First-principles data

Crystal	Symmetry	System	Functional	Remark	Result	lab value
rhombohedral GaAg₂Ba	R3̄m, No. 166	-	PBEsol	-	density of states within about 0.2 eV of the Fermi level 0.555 states/eV per atom; mean Fermi velocity 5.630 10⁵ m/s	-
rhombohedral NiIrSi₄	R3̄m, No. 166	at 2 GPa	PBEsol	-	lattice constant a 3.907 Å; density 7.143 g/cm³; mean distance to the nearest neighbour 2.357 Å; mean distance from the Ir site to its 8 nearest neighbours 2.426 Å	-
monoclinic Sb₃AlPAs₃	Pm, No. 6	-	PBE	-	bulk modulus 34 GPa	-
monoclinic Al₂GaBAs₄	Cm, No. 8	at 1 GPa	PBE	-	lattice constant a 27.00 Å; lattice constant b 3.786 Å; lattice constant c 6.667 Å; density 4.238 g/cm³; mean distance to the nearest neighbour 2.308 Å; shortest distance from Ga to its first shell of neighbours 2.398 Å	-
orthorhombic InSbTe₃	Immm, No. 71	at 4 GPa	PBE	doubtful	density of states within about 0.2 eV of the Fermi level 0.361 states/eV per atom	-
Co2NiCu2	Imm2	+0.5% biaxial strain in the (010) plane	EAM (force field)	-	volume 11.4 Å³ per atom	-
orthorhombic Ti₃Ca₂BaO₉	Cmmm, No. 65	+1.5% biaxial strain in the (100) plane	rigid-ion Morse (force field)	-	energy relative to the unstrained cell 5.699 meV/atom; mean in-plane stress, positive in tension 5.023 GPa	-
In2Sn2O7	Fd-3m	-	GLLB-SC	-	hole mass (harmonic mean over directions) 0.834 m_e	-
hexagonal NiK₆O₄	P6₃mc, No. 186	-	PBE+U	-	lattice constant a 8.575 Å; lattice constant c 6.655 Å	-
ZrHf2C2Si	P3m1	-3.6% biaxial strain in the (0001) plane	RPBE+SOC	-	density of states within about 0.2 eV of the Fermi level 0.257 states/eV per atom	-
GaAlBN3	P3m1	-	r²SCAN	-	mean electron mass 0.40 electron masses	-
CrSbCl	P3m1	-	LDA	not the ground state	energy of formation -0.32 eV per atom	-
cubic BaSnO3	Pm-3m	+1% uniaxial strain along [111]	CHGNet 0.3.0 (machine-learned potential)	-	lowest optical phonon at the zone centre (negative if imaginary) 62.33 cm⁻¹	-
indium monoselenide	-	sheet, +1% uniaxial strain along a shortest lattice vector	PBE	-	electron affinity 3.92 eV	-
tetragonal GeSi₅N₈	I4̄, No. 82	-1.5% uniaxial strain along [110]	LDA	-	volume 9.7 Å³ per atom	-
CuPt-ordered In₂PAs	-	-	PET-OMAD-S+D3(BJ) (machine-learned potential)	-	volume 26.0 Å³ per atom	-
tetragonal PbCdCoFe	P4mm, No. 99	-	PBEsol	-	density of states within about 0.2 eV of the Fermi level 1.091 states/eV per atom; mean Fermi velocity 2.586 10⁵ m/s; spin polarisation near the Fermi level -63.91 %; largest spin moment on one atom 2.592 μB	-
orthorhombic ZnMgO₂	Pmn2₁, No. 31	-2% uniaxial strain along [010]	revPBE+D3	-	energy relative to the unstrained cell 1.341 meV/atom; uniaxial stress, positive in tension -1.575 GPa	-
Li2TaNbO6	R-3	-1.2% biaxial strain in the (0001) plane	PET-OMAD-S (machine-learned potential)	-	volume 10.4 Å³ per atom	-
omega-titanium	-	-	GFN1-xTB (tight binding)	-	volume 18.2 Å³ per atom	Ti (P63/mmc): volume = 17.66 Å³/atom (diffraction)
monoclinic Ni₂Pd₂GeSi₃	Pm, No. 6	-	vdW-DF-cx	doubtful: it includes the strain energy of another functional's geometry	energy of formation -0.49 eV per atom	-
half-Heusler zirconium nickel tin	F4̄3m, No. 216	-1% biaxial strain in the (001) plane	LDA	-	volume 17.8 Å³ per atom	unstrained ZrNiSn (F-43m): volume = 19.04 Å³/atom (diffraction)
monoclinic iron phosphorus trisulfide	C2/m, No. 12	-	rev-vdW-DF2	not the ground state	volume 18.8 Å³ per atom	volume = 19.73 Å³/atom (diffraction)
BiAlSe3	R-3c	-	PBEsol	doubtful	density of states within about 0.2 eV of the Fermi level 0.131 states/eV per atom	-